| crystal | space group | experiment | functional | result |
|---|---|---|---|---|
| chalcopyrite CuGaTe2 | I-42d | band gap 1.24 eV (chalcopyrite) | r2SCAN+D4 | computed min. direct gap 0.79 eV |
| TlHgCl3 | Pnma | a = 9.16, b = 4.355, c = 14.04 Å (powder X-ray diffraction, on the paper's own axes) | vdW-DF2 | unit-cell edge length a 9.544 Å; lattice constant b 4.484 Å; lattice constant c 14.477 Å |